DFT results

With PBE, we obtain for monoclinic Ir₂CoRuSi₈ (space group P2/m) (at 2.5 GPa) a unit cell dimension a of 6.999 Å, a b-axis lattice constant of 3.857 Å, a lattice parameter c of 6.953 Å, a density of 7.284 g/cm3, an average nearest-neighbor distance ⟨d_NN⟩ of 2.358 Å and an average distance from the Ir site to its 8 nearest neighbors of 2.464 Å.

Calculations on tetragonal ZrHfO₄ (space group P4̄m2) (+3% biaxial strain in the (001) plane) with PBE yield a unit cell dimension a of 3.714 Å, a lattice parameter c of 5.201 Å, a density of 7.726 g/cm3, an average nearest-neighbor distance ⟨d_NN⟩ of 2.101 Å, a min. Hf–1NN distance of 2.096 Å and a longest Hf bond length in the first coordination shell of 2.096 Å.

Calculations on stage-2 LiC₁₂ (+2.4% uniaxial strain along [1-100]) with PBE+D3(BJ) yield a unit cell dimension a of 4.363 Å, a lattice parameter c of 7.012 Å, a density of 2.201 g/cm3, an average nearest-neighbor distance ⟨d_NN⟩ of 1.500 Å, a min. Li–1NN distance of 2.337 Å and a longest Li bond length in the first coordination shell of 2.358 Å. In experiments on unstrained LiC12 (second-stage graphite intercalation compound, P6/mmm), a = 4.288, c = 7.065 Å.

With PBEsol, we obtain for tetragonal Ag₂Na₃ (space group P4/mmm) (at 2 GPa) a unit cell dimension a of 3.630 Å, a lattice parameter c of 16.65 Å, a density of 4.308 g/cm3 and an average nearest-neighbor distance ⟨d_NN⟩ of 3.019 Å.

With r²SCAN, we obtain for MgCd4Zn3O8 (space group Pm) (-2.4% uniaxial strain along [001]) a unit cell dimension a of 8.214 Å, a b-axis lattice constant of 3.424 Å, a lattice parameter c of 7.946 Å, a density of 5.952 g/cm3, an average nearest-neighbor distance ⟨d_NN⟩ of 2.023 Å and a min. Zn–1NN distance of 1.957 Å.

Calculations on cubic VCaO₃ (at 9 GPa) with PBE yield a unit cell dimension a of 3.749 Å, a density of 4.380 g/cm3, an average nearest-neighbor distance ⟨d_NN⟩ of 2.030 Å, a min. V–1NN distance of 1.875 Å, a longest V bond length in the first coordination shell of 1.875 Å and a volume change of -4.260 %. Measurements on VCaO3 (cubic perovskite, Pm-3m) at ambient pressure find a = 3.76 Å. Measurements on VCaO3 (perovskite type, Pnma) at ambient pressure find a density of 4.291 g/cm³ (X-ray cell volume).

With PBEsol, we obtain for tetragonal Gd₂O₃ (space group P4̄m2) a unit cell dimension a of 3.784 Å, a lattice parameter c of 5.549 Å, a density of 7.575 g/cm3 and an average nearest-neighbor distance ⟨d_NN⟩ of 2.284 Å. In experiments on Gd2O3 (cubic, Ia-3), the density is 7.41 g/cm³.

Calculations on monoclinic GaInCu₂O₄ (space group C2/m) (-2% uniaxial strain along [001]) with r²SCAN yield a unit cell dimension a of 11.65 Å, a b-axis lattice constant of 3.149 Å, a lattice parameter c of 5.356 Å, a density of 6.416 g/cm3, an average nearest-neighbor distance ⟨d_NN⟩ of 1.894 Å and a min. Ga–1NN distance of 1.961 Å.

With PBEsol, we obtain for orthorhombic CuNiCo₂ (space group Pmm2) (-1.2% biaxial strain in the (001) plane) a unit cell dimension a of 2.431 Å, a b-axis lattice constant of 4.011 Å, a lattice parameter c of 4.300 Å, a density of 9.509 g/cm3, an average nearest-neighbor distance ⟨d_NN⟩ of 2.431 Å and a min. Ni–1NN distance of 2.431 Å.

With PBE, we obtain for corundum (Al₂O₃) a unit cell dimension a of 4.809 Å, a lattice parameter c of 13.12 Å, a density of 3.865 g/cm3 and an average nearest-neighbor distance ⟨d_NN⟩ of 1.874 Å. Experiment gives it a = 4.76 Å (α, powder, X-ray diffraction) and a density of 3.9 g/cm³ (Dupont fibre).

With PBEsol, we obtain for tetragonal NbP (space group I4₁md) (-0.5% biaxial strain in the (001) plane) a unit cell dimension a of 3.304 Å, a lattice parameter c of 11.36 Å, a density of 6.638 g/cm3, an average nearest-neighbor distance ⟨d_NN⟩ of 2.516 Å, a min. Nb–1NN distance of 2.516 Å and a longest Nb bond length in the first coordination shell of 2.518 Å. In experiments on unstrained NbP (NbP type, room-temperature phase, I41md), a = 3.325, c = 11.38 Å. In experiments on unstrained NbP (tetragonal, I41md), the density is 6.5 g/cm³ (298 K).

With PBEsol, we obtain for Al4TeSeS2 (space group Fmm2) a unit cell dimension a of 6.032 Å, a b-axis lattice constant of 10.76 Å, a lattice parameter c of 11.14 Å, a density of 3.481 g/cm3 and an average nearest-neighbor distance ⟨d_NN⟩ of 2.510 Å.

With PBE+U, we obtain for orthorhombic VCaNa₂F₇ (space group Imma) a unit cell dimension a of 7.789 Å, a b-axis lattice constant of 11.02 Å and a lattice parameter c of 7.779 Å.

Calculations on tetragonal TlS (space group I4/mcm) (at 4 GPa) with r²SCAN yield a unit cell dimension a of 7.545 Å, a lattice parameter c of 6.759 Å, a density of 8.162 g/cm3, an average nearest-neighbor distance ⟨d_NN⟩ of 2.726 Å, a min. Tl–1NN distance of 2.553 Å and a longest Tl bond length in the first coordination shell of 3.379 Å. Measurements on TlS (TlSe type, I4/mcm) at ambient pressure find a = 7.77, c = 6.79 Å (polycrystal, X-ray diffraction). Measurements on TlS (tetragonal, I4/mcm) at ambient pressure find a density of 7.61 g/cm³.

With PBE, we obtain for orthorhombic TiZrHf₃N₅ (space group Imm2) a unit cell dimension a of 3.179 Å, a b-axis lattice constant of 4.503 Å, a lattice parameter c of 15.93 Å, a density of 10.85 g/cm3, an average nearest-neighbor distance ⟨d_NN⟩ of 2.227 Å and a min. Ti–1NN distance of 2.186 Å.

Calculations on trigonal Mn₂V₃Ba₅O₁₅ (space group P3̄m1) with PBE+U yield a unit cell dimension a of 5.743 Å and a lattice parameter c of 11.87 Å.

With PBE, we obtain for beta-Ga₂O₃ (+2% uniaxial strain along [010]) a unit cell dimension a of 12.33 Å, a b-axis lattice constant of 3.149 Å, a lattice parameter c of 5.888 Å, a density of 5.607 g/cm3, an average nearest-neighbor distance ⟨d_NN⟩ of 1.891 Å and a min. O–1NN distance of 1.860 Å. In experiments on Ga2O3 (C2/m), a = 4.982, c = 13.433 Å (298 K, on the paper's own axes). In experiments on unstrained Ga2O3 (beta, C2/m), the density is 5.88 g/cm³.

Calculations on WMoN2 (space group C2/m) (+2.4% uniaxial strain along [010]) with PBEsol yield a unit cell dimension a of 12.34 Å, a b-axis lattice constant of 2.898 Å, a lattice parameter c of 7.475 Å, a density of 12.77 g/cm3, an average nearest-neighbor distance ⟨d_NN⟩ of 2.163 Å and a min. W–1NN distance of 2.156 Å.

Calculations on SnGe2O6 (space group C2) (-2.4% biaxial strain in the (001) plane) with r²SCAN yield a unit cell dimension a of 8.928 Å, a b-axis lattice constant of 4.821 Å, a lattice parameter c of 5.932 Å, a density of 4.682 g/cm3, an average nearest-neighbor distance ⟨d_NN⟩ of 1.769 Å and a min. O–1NN distance of 1.738 Å.

With PBE+D3(BJ), we obtain for rhombohedral Sn₃S₂Se₄ (space group R3) a unit cell dimension a of 6.550 Å, a lattice parameter c of 17.85 Å, a density of 5.527 g/cm3, an average nearest-neighbor distance ⟨d_NN⟩ of 2.654 Å, a min. S–1NN distance of 2.611 Å and a longest S bond length in the first coordination shell of 2.614 Å.

Calculations on tetragonal Cd₃Ca₃Sb₄ (space group P4̄2m) (at 6 GPa) with PBEsol yield a unit cell dimension a of 6.709 Å, a lattice parameter c of 6.533 Å, a density of 5.334 g/cm3, an average nearest-neighbor distance ⟨d_NN⟩ of 2.845 Å and an average distance from the Ca site to its 4 nearest neighbors of 2.953 Å.

Calculations on CuFeOTe (space group P4/nmm) with rev-vdW-DF2 yield a unit cell dimension a of 3.879 Å, a lattice parameter c of 9.550 Å, a density of 6.077 g/cm3, an average nearest-neighbor distance ⟨d_NN⟩ of 2.287 Å, a min. Cu–1NN distance of 2.622 Å and a longest Cu bond length in the first coordination shell of 2.743 Å.

Calculations on Ga2BC2 (space group I4/mmm) with PBEsol yield a unit cell dimension a of 3.264 Å, a lattice parameter c of 10.13 Å, a density of 5.360 g/cm3 and an average nearest-neighbor distance ⟨d_NN⟩ of 1.691 Å.

With PBEsol, we obtain for CaCl2-type CaBr2 (space group Pnnm) (-1% uniaxial strain along [010]) a unit cell dimension a of 6.544 Å, a b-axis lattice constant of 6.782 Å, a lattice parameter c of 4.311 Å, a density of 3.469 g/cm3, an average nearest-neighbor distance ⟨d_NN⟩ of 2.871 Å and a min. Ca–1NN distance of 2.871 Å. When CaBr2 (Pnnm) is measured, a = 6.584, b = 6.871, c = 4.342 Å (diffraction, on the paper's own axes). When unstrained CaBr2 (Pnnm) is measured, the density is 3.35 g/cm³ (298 K).